Calculated properties

PBE0@PBE run on WMoS2Se2 (space group P3m1), at 1 GPa finished: theoretical E_g^dir = 2.543 eV; vs experiment: WMoS2Se2 (alloy, P63/mmc): optical gap = 1.74 eV (nanostructure, UV-Vis absorbance)